First-principles data

Task: estimate the PBEsol+D3(BJ) result for trigonal Se (P3221).
Answer: mean atomic volume 22.3 Å3/atom
Experiment gives it a volume of 27.10 Å³/atom (diffraction).

Task: estimate the LDA result for NiCoSi₄ (C2/m, #12) (-2.4% biaxial strain in the (001) plane).
Answer: DOS near E_F (about ±0.4 eV) 0.177 states/eV per atom

Task: estimate the revPBE result for BNbC₂ (R3m, #160).
Answer: DOS near E_F (about ±0.2 eV) 0.085 states/eV per atom

Q: What does PET-OMat-S (machine-learned potential) give for AuHf₂ (I4/mmm, #139) (+1.5% biaxial strain in the (001) plane)?
A: The mean atomic volume is 20.7 Å3/atom.
As measured, unstrained AuHf2 (I4/mmm) has a volume of 20.19 Å³/atom (diffraction).

Task: estimate the GGA-PBE result for CaLi₄B₂O₆ (Pnnm, #58) (+3% biaxial strain in the (100) plane, other dimensions held).
Answer: electron effective mass m* 0.61 m_e

Task: estimate the GGA-PBEsol result for Mn₃OF₅ (P1̄, #2) (remark: not the ground state).
Answer: mean atomic volume 12.1 Å3/atom

Q: What does GGA-PBE give for Ir (Im-3m)?
A: The mass per unit volume is 21.14 g/cm^3, the mean nearest-neighbor separation is 2.697 Å, the lattice parameter along the a axis is 3.114 Å and the minimum nearest-neighbour distance for Ir is 2.697 Å.
When Ir (fcc, Fm-3m) is measured, the density is 22.5 g/cm³ (293 K).

Task: estimate the GW (G0W0 from LDA) result for Cd₂MgTe₃ (P3m1, #156).
Answer: calculated E_g 1.80 eV

Task: estimate the TPSS result for GaN (+2% uniaxial strain along [1-100]).
Answer: calculated E_g 1.77 eV
Measurements on unstrained GaN (wurtzite, P63mc) find a band gap of 3.39 eV (298 K).

Q: What does RPBE give for an isolated sheet of W₂NbS₃Se₃ (remark: doubtful)?
A: The work function is 5.42 eV.

Q: What does r²SCAN give for Sn₃Y (Fm3̄m, #225)?
A: The DOS near E_F (about ±0.2 eV) is 0.674 states/eV per atom and the mean Fermi speed is 6.520 10⁵ m/s.

Q: What does r²SCAN give for InYN₂ (P4/mmm, #123) (+2% biaxial strain in the (001) plane)?
A: The mean atomic volume is 14.2 Å3/atom.